{"compound": "InPbSe2", "space_group": "P4/mmm", "method": "r2SCAN meta-GGA", "DOS near E_F (about ±0.2 eV) [states/eV per atom]": 0.298, "average band velocity magnitude at E_F [10⁵ m/s]": 6.323}
{"compound": "potassium niobium oxide (KNbO₃)", "space_group": "Pm3̄m, No. 221", "system": "+1% isotropic strain within the (001) plane", "method": "PET-MAD-S 1.6+D3(BJ) (machine-learned potential)", "atomic volume [Å3/atom]": 13, "experiment": "unstrained KNbO3 (P4mm): volume = 12.98 Å³/atom (diffraction)"}
{"compound": "alpha-NaVO₂", "system": "-1.5% isotropic strain within the (001) plane", "method": "PBE+U", "remark": "not the ground state", "net magnetization [μB/atom]": 0.5}
{"compound": "GeTiO3", "space_group": "Pm-3m", "method": "DFT (PBE)", "remark": "without LO-TO splitting", "top zone-centre optical mode [cm⁻¹]": 543}
{"compound": "GeZr₂O₆", "space_group": "C222, No. 21", "method": "DFT (PBE)", "density [g/cm3]": 2.861, "average distance from each atom to its closest neighbor [Å]": 1.853}
{"compound": "Pb₂SSe", "space_group": "P4/nmm, No. 129", "method": "r²SCAN+rVV10", "density [g/cm3]": 7.903, "average distance from each atom to its closest neighbor [Å]": 2.973, "a-axis lattice constant [Å]": 4.276, "unit-cell edge length c [Å]": 12.07, "⟨d_NN⟩ (Pb site, 3-fold coordination) [Å]": 3.003}
{"compound": "InSb-I", "method": "PET-MAD-S 1.6 (machine-learned potential)", "hardness (Vickers, empirical estimate) [GPa]": 3.202, "longitudinal acoustic velocity (polycrystalline average) [km/s]": 3.595, "polycrystalline transverse sound velocity [km/s]": 1.943, "θ_D^el [K]": 197.4, "experiment": "Vickers hardness = 2.2 GPa (sphalerite, 50 g load), longitudinal speed of sound = 3.4 km/s, transverse speed of sound = 1.91 km/s (293 K), Debye temperature = 202.5 K (zincblende, from elastic constants, referred to 0 K)"}
{"compound": "barium calcium zirconium oxide (BaCaZr₂O₆)", "space_group": "P4/mmm, No. 123", "system": "at a pressure of 8 GPa", "method": "DFT (PBE)", "atomic volume [Å3/atom]": 14}
{"compound": "cubic Laves phase ScAl₂", "system": "at a pressure of 3 GPa", "method": "DFT (PBE)", "atomic volume [Å3/atom]": 18}
{"compound": "Ga₄As₃P", "space_group": "P4̄3m, No. 215", "method": "RPBE+D3", "calculated energy band gap [eV]": 0.7, "experiment": "Ga4As3P (alloy, F-43m): band gap = 1.72 eV (film, photoluminescence)"}
{"compound": "tantalum niobium nitride (Ta₂NbN₃)", "space_group": "R32, No. 155", "system": "+1.6% isotropic strain within the (101̄0) plane", "method": "r2SCAN meta-GGA", "atomic volume [Å3/atom]": 11}
{"compound": "Cs₃Gd₂Cl₆Br₃", "space_group": "R3̄c, No. 167", "method": "PBE+U", "ΔH_f [eV per atom]": -2.5}
{"compound": "In2Ga2SSe3", "space_group": "P3m1", "system": "-1.2% biaxial strain in the (0001) plane", "method": "PBE+D3(BJ)", "strain component in the direction normal to (0001) [%]": 0.728}
{"compound": "TiZr₂S₄Se₂", "space_group": "P3̄m1, No. 164", "method": "optB88-vdW", "remark": "doubtful: it includes the strain energy of another functional's geometry", "ΔH_f [eV per atom]": -1.5}
{"compound": "ruthenium boride (RuB₂)", "space_group": "Pmmn, No. 59", "system": "+1.6% isotropic strain within the (001) plane", "method": "r2SCAN meta-GGA", "wavenumber of the lowest-lying optical phonon at the Brillouin zone centre (negative if imaginary) [cm⁻¹]": 131.8}
{"compound": "InAlGe", "space_group": "P63/mmc", "method": "PBE+D3", "remark": "doubtful", "DOS near E_F (about ±0.2 eV) [states/eV per atom]": 0.409}
{"compound": "HfSi2N4", "space_group": "P21/m", "method": "DFT (PBEsol)", "density [g/cm3]": 5.641, "average distance from each atom to its closest neighbor [Å]": 1.780, "a-axis lattice constant [Å]": 7.837, "lattice parameter b [Å]": 3.051, "unit-cell edge length c [Å]": 7.897, "lattice angle β of the conventional cell [degrees]": 115.0}
{"compound": "B27 FeB", "system": "+2.4% (100) biaxial strain, out-of-plane dimension fixed", "method": "MACE-MPA-0 (machine-learned potential)", "ΔE vs. the undeformed cell [meV atom⁻¹]": 16.94, "avg. in-plane stress (+ = tension) [GPa]": 13.52}
{"compound": "SbO₂", "space_group": "Fm3̄m, No. 225", "system": "lattice parameters set to BiO₂ values", "method": "DFT-LDA", "Fermi-level density of states [states/eV per atom]": 0.593, "average band velocity magnitude at E_F [10⁵ m/s]": 3.277}
{"compound": "Cd₂SeTe", "space_group": "P4̄m2, No. 115", "method": "DFT (PBE)", "ΔE relative to P3̄m1 [meV atom⁻¹]": -108.8}
{"compound": "rutile TiO₂", "space_group": "P4₂/mnm, No. 136", "method": "DFT (PBE)", "C33 [GPa]": 473.5, "C44 [GPa]": 115.4, "ν_VRH": 0.276, "longitudinal acoustic velocity (polycrystalline average) [km/s]": 9.233, "polycrystalline transverse sound velocity [km/s]": 5.134, "θ_D^el [K]": 773.6, "experiment": "C33 = 484 GPa (rutile, single crystal, 293 K), C44 = 125 GPa (rutile, single crystal, 293 K), Poisson's ratio = 0.28 (296 K, purity 99.6%, sample density 4.01 g/cm3), longitudinal speed of sound = 9.253 km/s (rutile, single crystal, 298 K, Hill average from single-crystal constants, ultrasonic pulse), transverse speed of sound = 5.04 km/s (rutile), Debye temperature = 760 K (rutile)"}
{"compound": "cubic InAs", "space_group": "F4̄3m, No. 216", "system": "[111] axis strained uniaxially by +0.75%", "method": "GFN1-xTB (tight binding)", "atomic volume [Å3/atom]": 28, "experiment": "unstrained InAs (F-43m): volume = 27.79 Å³/atom (diffraction)"}
{"compound": "Ta2Nb2WP5", "space_group": "R-3m", "method": "PW91", "remark": "doubtful: it includes the strain energy of another functional's geometry", "ΔH_f [eV per atom]": -0.3}
{"compound": "Na₃H₆NbO₇", "space_group": "R3, No. 146", "system": "lattice parameters set to Na₃H₆VO₇ values", "method": "DFT (PBE)", "average distance from each atom to its closest neighbor [Å]": 1.459, "⟨d_NN⟩ (Nb site, 4-fold coordination) [Å]": 1.864}